{"formula": "PtNi3", "sg": "I4/mmm", "xc": "PET-OMat-S (machine-learned potential)", "elastic tensor component C44 [GPa]": 114.5, "Voigt-Reuss-Hill Poisson ratio ν_VRH": 0.317, "polycrystalline P-wave velocity [km/s]": 5.032, "polycrystalline transverse sound velocity [km/s]": 2.604, "Debye temperature from elastic constants [K]": 378.0}
{"formula": "TiCo2PdSi5", "sg": "P3m1", "xc": "PET-OMat-S (machine-learned potential)", "elastic tensor component C44 [GPa]": 60.30, "Voigt-Reuss-Hill Poisson ratio ν_VRH": 0.361, "polycrystalline P-wave velocity [km/s]": 6.317, "polycrystalline transverse sound velocity [km/s]": 2.950, "Debye temperature from elastic constants [K]": 407.1}
{"formula": "Li3ScAs2", "sg": "P-3m1", "xc": "SevenNet-l3i5 (machine-learned potential)", "elastic tensor component C44 [GPa]": 34.96, "Voigt-Reuss-Hill Poisson ratio ν_VRH": 0.257, "polycrystalline P-wave velocity [km/s]": 5.259, "polycrystalline transverse sound velocity [km/s]": 3.010, "Debye temperature from elastic constants [K]": 391.8}
{"formula": "C40 VSi2", "measured": "C44 = 135.7 GPa (experimental value quoted from Chu et al. 1996), Poisson's ratio = 0.158 (single crystal, Hill average of measured single-crystal elastic constants), longitudinal speed of sound = 8.76 km/s (by ultrasonic measurement), transverse speed of sound = 5.535 km/s (ultrasonic), Debye temperature = 560 K (calorimetric)", "xc": "MACE-MPA-0 (machine-learned potential)", "elastic tensor component C44 [GPa]": 131.9, "Voigt-Reuss-Hill Poisson ratio ν_VRH": 0.229, "polycrystalline P-wave velocity [km/s]": 9.492, "polycrystalline transverse sound velocity [km/s]": 5.629, "Debye temperature from elastic constants [K]": 797.1}
{"formula": "TiMnCo2", "sg": "P4/mmm", "xc": "MACE-MPA-0 (machine-learned potential)", "elastic tensor component C44 [GPa]": 106.5, "Voigt-Reuss-Hill Poisson ratio ν_VRH": 0.325, "polycrystalline P-wave velocity [km/s]": 6.098, "polycrystalline transverse sound velocity [km/s]": 3.106, "Debye temperature from elastic constants [K]": 447.3}
{"formula": "TaTiAlMo5", "sg": "I4mm", "xc": "PET-OMat-S (machine-learned potential)", "elastic tensor component C44 [GPa]": 55.77, "Voigt-Reuss-Hill Poisson ratio ν_VRH": 0.368, "polycrystalline P-wave velocity [km/s]": 5.289, "polycrystalline transverse sound velocity [km/s]": 2.417, "Debye temperature from elastic constants [K]": 321.9}
{"formula": "YZnSb", "sg": "P63/mmc", "xc": "PET-OMAD-S (machine-learned potential)", "elastic tensor component C44 [GPa]": 35.77, "Voigt-Reuss-Hill Poisson ratio ν_VRH": 0.398}
{"formula": "Pb3MgS4", "sg": "P4/mmm", "xc": "PET-MAD-S 1.6 (machine-learned potential)", "elastic tensor component C44 [GPa]": 15.35, "Voigt-Reuss-Hill Poisson ratio ν_VRH": 0.298, "polycrystalline P-wave velocity [km/s]": 3.792, "polycrystalline transverse sound velocity [km/s]": 2.035, "Debye temperature from elastic constants [K]": 231.5}
{"formula": "Ba6Mo3O14", "sg": "P3", "xc": "SevenNet-l3i5 (machine-learned potential)", "elastic tensor component C44 [GPa]": 20.44, "Voigt-Reuss-Hill Poisson ratio ν_VRH": 0.331, "polycrystalline P-wave velocity [km/s]": 3.433, "polycrystalline transverse sound velocity [km/s]": 1.726, "Debye temperature from elastic constants [K]": 215.6}
{"formula": "Nb6MoRu", "sg": "I4/mmm", "xc": "PET-OMAD-S (machine-learned potential)", "elastic tensor component C44 [GPa]": 43.08, "Voigt-Reuss-Hill Poisson ratio ν_VRH": 0.362, "polycrystalline P-wave velocity [km/s]": 5.184, "polycrystalline transverse sound velocity [km/s]": 2.410, "Debye temperature from elastic constants [K]": 316.3}
{"formula": "AgInSnTe4", "sg": "I-4", "xc": "MACE-MPA-0 (machine-learned potential)", "elastic tensor component C44 [GPa]": 15.74, "Voigt-Reuss-Hill Poisson ratio ν_VRH": 0.287, "polycrystalline P-wave velocity [km/s]": 2.565, "polycrystalline transverse sound velocity [km/s]": 1.403, "Debye temperature from elastic constants [K]": 141.1}
{"formula": "PdNi2", "sg": "P-3m1", "xc": "MACE-MPA-0 (machine-learned potential)", "elastic tensor component C44 [GPa]": 73.08, "Voigt-Reuss-Hill Poisson ratio ν_VRH": 0.316, "polycrystalline P-wave velocity [km/s]": 5.473, "polycrystalline transverse sound velocity [km/s]": 2.837, "Debye temperature from elastic constants [K]": 405.9}
{"formula": "Hf4V5", "sg": "I4/mmm", "xc": "PET-OMat-S (machine-learned potential)", "elastic tensor component C44 [GPa]": 14.57, "Voigt-Reuss-Hill Poisson ratio ν_VRH": 0.440, "polycrystalline P-wave velocity [km/s]": 3.567, "polycrystalline transverse sound velocity [km/s]": 1.166, "Debye temperature from elastic constants [K]": 152.3}
{"formula": "Ag4Zn3", "sg": "I4/mmm", "xc": "MACE-MPA-0 (machine-learned potential)", "remark": "doubtful: it relaxed to a cell whose proportions differ from the given one's by over 8%", "elastic tensor component C44 [GPa]": 39.38, "Voigt-Reuss-Hill Poisson ratio ν_VRH": 0.381, "polycrystalline P-wave velocity [km/s]": 3.382, "polycrystalline transverse sound velocity [km/s]": 1.485, "Debye temperature from elastic constants [K]": 196.1}
{"formula": "Ba3NdZn4", "sg": "P4/mmm", "xc": "SevenNet-0 (machine-learned potential)", "elastic tensor component C44 [GPa]": 10.69, "Voigt-Reuss-Hill Poisson ratio ν_VRH": 0.307, "polycrystalline P-wave velocity [km/s]": 2.673, "polycrystalline transverse sound velocity [km/s]": 1.411, "Debye temperature from elastic constants [K]": 148.2}
{"formula": "Rb2K2ZnBi2", "sg": "R-3m", "xc": "PET-OMat-S (machine-learned potential)", "elastic tensor component C44 [GPa]": 2.95, "Voigt-Reuss-Hill Poisson ratio ν_VRH": 0.282, "polycrystalline P-wave velocity [km/s]": 2.149, "polycrystalline transverse sound velocity [km/s]": 1.185, "Debye temperature from elastic constants [K]": 107.6}